DFT results

crystal & symmetry & system & experimental value & theory & remark & result \\
\hline
Tl6TeO6 & R-3 & - & - & r2SCAN meta-GGA & - & calculated lowest direct bandgap 1.880 eV \\
Cu2NbTi(100) slab & P2/m & 9.6 Å thick & - & SevenNet-l3i5 (machine-learned potential) & - & surface energy 1.9 J/m2 \\
WMoSe4 & Pmmn & sheet, 1 layer & - & optB88-vdW & - & VBM depth below vacuum 5.4 eV \\
NiPtLaSi2(100) slab & I4mm & 8.3 Å thick & - & WC & - & vacuum work function 4.0 eV \\
r-Al2Ti & - & neutral antisite titanium on the aluminum sublattice (next to 8 Al and 4 Ti), Al-rich case, periodic cell with 24 atoms & - & PET-MAD-S 1.6 (machine-learned potential) & - & defect formation energy 1.9 eV \\
FeLiSSe & P3m1 & - & - & DFT-LDA & without LO-TO splitting & highest optical phonon frequency at Γ 459 cm⁻¹ \\
VNbO4 & P21/c & neutral O vacancy (next to 2 Nb and 1 V), 36-atom cell & - & WC & - & electronic DOS in a window of about ±0.4 eV centered on the Fermi energy 0.439 states/eV per atom; spin polarisation of the electronic states near the Fermi level 56.79 %; net spin magnetisation per cell 12.48 μ_B; maximum atom-resolved spin moment 1.774 μ_B \\
Na2CO3 & C2/m & - & volume 11.52 Å³/atom (diffraction) & MACE-MPA-0 (machine-learned potential) & - & atomic volume 12 Å³/atom \\
HgPd & - & (110)-cut slab, slab thickness of about 11 Å & - & DFT (PBE) & - & electronic DOS in a window of about ±0.2 eV centered on the Fermi energy 0.355 states/eV per atom \\
Mg2Zn2S3Se & P3m1 & (11-20) surface, 9.8 Å film & - & PBE0@PBE & - & calculated lowest direct bandgap 4.301 eV \\
NbTaAsP(100) slab & Imm2 & 8.4 Å thick & - & DFT (PBE) & - & electronic DOS in a window of about ±0.2 eV centered on the Fermi energy 0.606 states/eV per atom \\
GeSi2N4 & Cc & neutral Si vacancy (site 1 of 2), 28-atom cell & - & DFT (PBEsol) & - & calculated maximum gap around the Fermi energy 2.477 eV; calculated highest occupied to lowest unoccupied eigenvalue gap 0.000 eV \\
ZrGe2SiO8 & Cmmm & - & - & DFT (PBEsol) & - & atomic volume 10 Å³/atom \\
B8As4Bi3Sb & I-4m2 & - & - & PET-OMat-S (machine-learned potential) & - & K0 101 GPa \\
FeB-type titanium monosilicide & Pnma & neutral missing titanium atom, 32-atom simulation cell & - & DFT (PBE) & - & average nearest-neighbor outward relaxation at the defect site -0.089 Å; maximum atomic displacement in the host lattice 0.127 Å \\
CdLiC12 & P6/mmm & substitutional mercury impurity at the cadmium site, 1 in every 4 substituted & - & DFT (PBEsol) & - & electronic DOS in a window of about ±0.4 eV centered on the Fermi energy 0.130 states/eV per atom \\
GeSb2Se4 & R3m & - & - & DFT-LDA & - & calculated highest occupied to lowest unoccupied eigenvalue gap 0.143 eV \\
ReMoSe4 & Cm & two-dimensional crystal, 1L nanosheet & - & PET-MAD-S 1.6 (machine-learned potential) & doubtful: it includes the strain energy of another functional's geometry & formation energy per atom -0.4 eV per atom \\
BN & P-6m2 & - & BN (hexagonal (layered), P63/mmc): smallest direct gap 6.42 eV (film, 300 K, photocurrent excitation spectroscopy) & LDA (VWN) & - & calculated lowest direct bandgap 4.270 eV \\
Sn6W2Mo & C222 & - & - & PET-OMAD-S (machine-learned potential) & - & formation energy per atom 0.3 eV per atom \\
C54 TiSi2 & Fddd & (010) surface, 10.3 Å film & - & revPBE & - & electronic DOS in a window of about ±0.2 eV centered on the Fermi energy 0.538 states/eV per atom \\
Si7Ge & P-43m & - & - & MACE-MPA-0 (machine-learned potential) & - & K0 84 GPa \\
Na2Mg2SbAs & Pmma & Se substituting for Sb, 1 in 4 & - & RPBE & doubtful: it includes the strain energy of another functional's geometry & substitution energy E_sub -0.3 eV \\
fcc cobalt(111) slab & - & 22.1 Å thick & Co (fcc, Fm-3m): work function 5 eV & DFT (PBE) & - & vacuum work function 5.1 eV \\
SnTi3O8 & P3m1 & - & - & DFT (PBEsol) & - & atomic volume 25 Å³/atom \\
SnFe4Ti2C & P4/mmm & - & - & RPBE & doubtful: it includes the strain energy of another functional's geometry & mixing enthalpy with respect to Fm-3m TiFe2Sn and Fm-3m TiFe2C 130.9 meV per atom \\
YScInN3 & Imm2 & (010) surface, 4.7 Å film & - & DFT (PBE) & - & VBM depth below vacuum 3.8 eV \\
hexagonal zinc sulfide(10-10) slab & - & 10.0 Å thick & ZnS (cubic, F-43m): electron affinity 3.9 eV (298 K) & PBE+D3 & - & electron affinity χ 3.8 eV \\
AgTe3 & Im-3m & - & - & DFT (PBE) & - & formation energy per atom 0.0 eV per atom \\
GeSi5N8 & Pm & neutral missing nitrogen atom (site 2 of 8), 28-atom host supercell, chemical potentials taken from the elemental phases & - & DFT (PBE) & doubtful & defect formation energy 4.2 eV \\
CuTi & Pnma & - & CuTi (amorphous): density 6.25 g/cm³ & DFT (PBE) & - & lattice parameter a 5.222 Å; b-axis lattice constant 4.203 Å; c-axis lattice parameter 5.299 Å; ρ 6.363 g/cm3; mean NN distance 2.584 Å; closest atom–atom distance 2.584 Å \\
WNbSe4 & P-6m2 & - & - & PBE+D3(BJ) & - & lattice parameter a 3.348 Å; c-axis lattice parameter 12.67 Å \\